- HfTiAg (P4/nmm, no. 129): r2SCAN meta-GGA length of lattice vector a 3.473 Å, lattice parameter c 9.282 Å, crystal density 9.913 g/cm^3, average nearest-neighbor distance ⟨dNN⟩ 2.840 Å
- Ru2Ni (C2/c, no. 15): r2SCAN meta-GGA ρ(300 K) 28.0 micro-ohm cm
- RbPbTlBr6 (P312): DFT-LDA (remark: doubtful) directionally averaged hole effective mass (harmonic mean) 4.423 mₑ
- PtLi2In (P4/mmm, no. 123): DFT-LDA electronic DOS in a window of about ±0.2 eV centered on the Fermi energy 0.350 states/eV per atom, average band velocity magnitude at EF 8.003 10⁵ m/s
- SrCa3Ag6Ga2 (R3m, no. 160): PET-OMat-S (machine-learned potential) elastic stiffness c44 15.54 GPa, Hill-averaged Poisson ratio 0.317, vL (polycrystal) 3.558 km/s, speed of sound (shear waves, polycrystal) 1.843 km/s, Debye temperature (elastic) 217.0 K
- TiBiS2 (P-6m2, no. 187), strained +1.8% in shear between [11-20] and [0001]: HSE06 hybrid DFT calculated energy gap 0.00 eV
- NdRuAsO (P4/nmm, no. 129): HSE06 hybrid DFT electronic DOS in a window of about ±0.2 eV centered on the Fermi energy 0.586 states/eV per atom, near-EF spin polarization 73.20 %, largest single-site spin moment (m_max) 3.008 μ_B
- CoNi2Ga (P4/mmm, no. 123): HSE06 hybrid DFT (remark: doubtful) V/N 11.7 Å3/atom
- W2GeC (P63/mmc, no. 194): HSE06 hybrid DFT ΔEf 0.19 eV/atom
- NaLi2N (I-4m2, no. 119): WC (remark: doubtful: the gap is so narrow that the bands may be crossed or inverted) calculated energy gap 0.09 eV
- AlAsO4 (Cmmm, no. 65): HSE06 hybrid DFT calculated Eg (direct) 3.526 eV, directionally averaged hole effective mass (harmonic mean) 1.255 mₑ
- Sr2AuSi (Amm2, no. 38): MACE-MPA-0 (machine-learned potential) bulk modulus B 39 GPa
- CaHfO3 (Cmcm): mBEEF calculated energy gap 3.80 eV
- BeAg2I2Br2 (Fmm2, no. 42): r2SCAN meta-GGA mean nearest-neighbour distance of Br 2.181 Å
- TaMoVCrC2 (P4mm, no. 99), -1% uniaxial deformation along [110]: DFT (PBEsol) electronic DOS in a window of about ±0.2 eV centered on the Fermi energy 0.529 states/eV per atom, strain energy 2.234 meV per atom, σ_uniaxial (tensile > 0) -6.218 GPa
- WTi5 (C2/m, no. 12): r2SCAN meta-GGA ΔEf 0.04 eV/atom
- K3ScCl6 (R-3), +0.8% uniaxial strain along [0001]: MACE-MPA-0 (machine-learned potential) V/N 31.9 Å3/atom
- beta-TaNO (P21/c): CAM-B3LYP calculated Eg (direct) 6.349 eV [measured: smallest direct gap 2.67 eV (powder, optical)]
- GaAl4P4As (R3m, no. 160): DFT (PBEsol) ΔEf -0.51 eV/atom
- AcScWO6 (P312): DFT (PBEsol) directionally averaged hole effective mass (harmonic mean) 0.958 mₑ, G_VRH 50.42 GPa, E_Hill 133.9 GPa, elastic stiffness c11 237.8 GPa, elastic stiffness c12 121.9 GPa
- Cd3Hg3S4Se2 (P3m1, no. 156): Stillinger-Weber (force field) (remark: without LO-TO splitting) highest Γ-point phonon frequency 369 1/cm
- Hf2RuZn (P4/mmm): r2SCAN meta-GGA electronic DOS in a window of about ±0.4 eV centered on the Fermi energy 0.390 states/eV per atom
- NaLi2S9 (Imm2, no. 44): MACE-MPA-0 (machine-learned potential) (remark: doubtful: it relaxed to a cell whose proportions differ from the given one's by over 8%) highest Gamma-point phonon wavenumber of the calculated cell 478.6 1/cm
- Y5Ag (P4/mmm, no. 123): vdW-DF3-opt1 electronic DOS in a window of about ±0.2 eV centered on the Fermi energy 1.435 states/eV per atom